First-principles data

At the GGA-PBE level, wurtzite ZnS (P6<sub>3</sub>mc) (started as wurtzite) shows an elastic stiffness coefficient c<sub>33</sub> of 137.0 GPa and an elastic stiffness coefficient c<sub>44</sub> of 27.60 GPa. As measured, it has a C33 of 140.8 GPa and a C44 of 29 GPa (single crystal, ultrasonic).
At the HSE06@PBE level, GeSi<sub>2</sub> (Imm2) (+0.8% biaxial strain in the (001) plane) shows a calculated minimum vertical band gap of 1.621 eV.
At the r2SCAN+D4 level, demicheleite-(Br) (BiSBr) (Pnma) (+2% biaxial strain in the (010) plane) shows a V/N of 28.5 Å³ per atom. In experiments on unstrained BiSBr (Pnma), the volume is 26.00 Å³/atom (diffraction).
At the PET-OMat-S (machine-learned potential) level, RuAsP (Pmn2<sub>1</sub>) shows a V/N of 15.9 Å³ per atom.
At the MACE-MPA-0 (machine-learned potential) level, NaNbSeS (P-6m2) (-0.75% uniaxial strain along [0001]) shows an E<sub>strain</sub> of 0.357 meV/atom and a stress along the uniaxial loading direction (positive for tension) of -0.784 GPa.
According to GGA-PBEsol, BaZnOS (Cmcm) (+3.6% biaxial strain in the (100) plane) has a V/N of 20.0 Å³ per atom. As measured, unstrained BaZnOS (Cmcm) has a volume of 19.47 Å³/atom (240 K, diffraction).
At the PET-OMAD-S (machine-learned potential) level, Sn<sub>2</sub>CGe (Pmm2) shows a lowest optical phonon frequency at Γ (imaginary shown as negative) of 59.88 cm⁻¹.
At the GGA-PBE level, Pd<sub>11</sub>Ni<sub>2</sub>Ga<sub>3</sub>Al<sub>2</sub> (C2/m) shows a V/N of 14.5 Å³ per atom.